Calculations on HfNiGe [F4̄3m] (at the lattice parameters of HfNiSn) with r2SCAN yield a net spin moment of 0.00 μB per atom.
With r2SCAN, we obtain for TiFe [Pm3̄m] (at the lattice parameters of TiRu) (remark: doubtful) a net spin moment of 0.30 μB per atom.
With WC, we obtain for VCd₃ [I4/mmm] a net spin moment of 0.81 μB per atom.
Calculations on NbCo2Al [P4/mmm] (on the lattice of NbRu2Al) with PBEsol yield a net spin moment of 0.52 μB per atom. When unstrained NbCo2Al (Fm-3m) is measured, the saturation moment per atom is 0.3375 μB.
Calculations on LiNi₂Si [Fm3̄m] (at the lattice parameters of LiCu₂Si) with WC yield a net spin moment of 0.00 μB per atom.
Calculations on antiperovskite Ni₃InN (at the lattice parameters of Ni₃CdN) with PBE+rVV10L yield a net spin moment of 0.00 μB per atom.
Calculations on TiGa2 [P6/mmm] with PBE yield a net spin moment of 0.11 μB per atom.
With LDA, we obtain for LiNi₂Ge [Fm3̄m] (at the lattice parameters of LiNi₂Sn) a net spin moment of 0.00 μB per atom.
Calculations on AgRh [P4/mmm] with rSCAN yield a net spin moment of 0.44 μB per atom.
Calculations on CoCuAg₂ [Fm3̄m] with PW91 yield a net spin moment of 0.39 μB per atom.
With r2SCAN, we obtain for RhPtCu₂ [P4/mmm] a net spin moment of 0.36 μB per atom.
With PBEsol, we obtain for TiCl₂ [Fm3̄m] a net spin moment of 0.67 μB per atom.